C12H22N2O2S2 (P-1): theory against experiment

Volume
- calculated, r²SCAN+rVV10: 8.39 Å³/atom
- measured: 8.96 Å³/atom (173 K, diffraction)